DFT results

When B2O3 [P61] is calculated with r2SCAN, the mean atomic volume is 7.2 Å3/atom. As measured, B2O3 (P3121) has a volume of 9.05 Å³/atom (diffraction).
When B2 CuSc is calculated with PBEsol, the mean atomic volume is 16.5 Å3/atom. Measurements on it find a volume of 17.26 Å³/atom (diffraction).
We ran r2SCAN on CoHo2Ge6 [Amm2, #38] and found that its calculated density is 8.06 g/cm³, its ΔE vs. competing phases is 36 meV atom⁻¹ and its electronic density of states at the Fermi level N(E_F) is 0.41 per eV per atom.
When ThBiTe [P4/nmm, #129] is calculated with rev-vdW-DF2, the mean atomic volume is 31.1 Å3/atom.